| compound | space group | case | functional | result | experiment |
|---|---|---|---|---|---|
| Fe₇CoRh₆ | R-3 | (02-21) surface | r2SCAN | γ_surf 2.42 J/m2 | - |
| SrCaCrTiO₆ | C2/c | - | r2SCAN+U | E_f -3.03 eV atom⁻¹ | - |
| Mn₃Fe₄F₁₈ | I-43m | - | r2SCAN+U+rVV10 | energy gain of the most stable spin configuration, collinear or otherwise, over ferromagnetic alignment 63 meV per magnetic atom | - |
| Mn₂Rh₂S₅ | P3m1 | - | r2SCAN+U | site magnetic moment (max.) 4.39 μ_B; saturation magnetization 0.00 T; energy gain of the FM state over the most stable alternative spin configuration -56 meV per magnetic atom | - |
| YRuVO₆ | P-1 | - | r2SCAN+rVV10 | net magnetization 0.01 μ_B/atom | - |
| Cu₂NbO₃ | C2/m | - | r2SCAN | D_calc 6.08 g/cm3; E_hull (compound itself excluded from the hull) 281 meV per atom; cohesive energy 5.32 eV atom⁻¹ | - |
| LaYMgO₄ | P2₁2₁2₁ | - | r2SCAN | calculated minimum direct energy gap 4.76 eV | - |
| Zr₂Ta₂Mn₃ | I4/mmm | - | r2SCAN | E_f 0.00 eV atom⁻¹ | - |
| BeSnBi2 | P3m1 | - | r2SCAN+rVV10 | D_calc 7.94 g/cm3; E_hull (compound itself excluded from the hull) 102 meV per atom; electronic density of states at the Fermi level N(EF) 0.17 per eV per atom | - |
| LaMg₂ScO₅ | Cmcm | - | r2SCAN | D_calc 4.91 g/cm3; cohesive energy 6.17 eV atom⁻¹ | - |
| Cu₂Sn₂O₅ | P-1 | - | r2SCAN+rVV10 | D_calc 5.87 g/cm3; E_hull (compound itself excluded from the hull) 170 meV per atom; cohesive energy 4.58 eV atom⁻¹ | - |
| NiInC | Pm | - | r2SCAN | volume 14.8 Å3/atom | - |
| K₃TiMn₂Sb₃Te | Cm | (010) surface | r2SCAN+rVV10 | VBM depth below vacuum 3.03 eV | - |
| barite-type CsClO₄ | - | - | r2SCAN | net magnetization 0.00 μ_B/atom | - |
| SrLa3SbSe4 | Pnma | - | r2SCAN | calculated minimum direct energy gap 0.20 eV | - |
| Cr₂Mo₂Te₅ | P6₃/mmc | - | r2SCAN+rVV10 | volume 26.1 Å3/atom | - |
| CrIrO6 | R-3 | - | r2SCAN | K0 80 GPa | - |
| RbFeO₂ | P2₁/c | - | derived from the RPA on the spins' coupling (on r2SCAN+U's orbitals) | RPA stabilisation of the most favourable antiparallel state with respect to the ferromagnet 326 meV per magnetic atom | - |
| Ac₂Ge₃O₉ | I23 | - | HSE06 | calculated minimum direct energy gap 3.48 eV | - |
| YPaFe₄ | F-43m | - | r2SCAN | net magnetization 1.08 μ_B/atom | - |
| Au₂RuSe₃ | P1 | - | r2SCAN+rVV10 | E_f -0.24 eV atom⁻¹ | - |
| SrY2ZnO5 | P21/c | - | r2SCAN | volume 13.4 Å3/atom | - |
| Cu2Zn3O4 | P1 | - | r2SCAN | volume 12.3 Å3/atom | - |
| Cu₂O₃ | R-3c | - | spin-polarised G0W0@HSE06 | energy of the lowest unoccupied d state relative to the CBM (G0W0 on HSE06) 0.00 eV | - |
| MoF6·H2O | Cm | - | HSE06 | calculated bandgap energy 4.80 eV | - |
| LaGa₃O₆ | Pbcn | - | r2SCAN | D_calc 6.08 g/cm3; cohesive energy 5.42 eV atom⁻¹ | - |
| InAsSe3 | Pnma | - | r2SCAN+rVV10 | D_calc 5.42 g/cm3; cohesive energy 3.14 eV atom⁻¹ | - |
| Pa₆GaSi | Fm-3m | - | r2SCAN | D_calc 13.80 g/cm3; E_hull (compound itself excluded from the hull) 10 meV per atom; cohesive energy 5.97 eV atom⁻¹; electronic density of states at the Fermi level N(EF) 1.89 per eV per atom | - |
| K₃Ta₂TcO₈F | Cmcm | - | r2SCAN | shear modulus μ 88 GPa; Young's modulus 221 GPa | - |
| S | R-3 | - | rev-vdW-DF2 | volume 25.5 Å3/atom | S (Fddd): volume 26.15 Å³/atom (293 K, diffraction) |
| CuSiO₃ | Pbam | - | r2SCAN+U | volume 11.5 Å3/atom | CuSiO3 (R-3): volume 15.50 Å³/atom (diffraction) |
| YAlB₄ | Pbam | - | r2SCAN | volume 10.2 Å3/atom | - |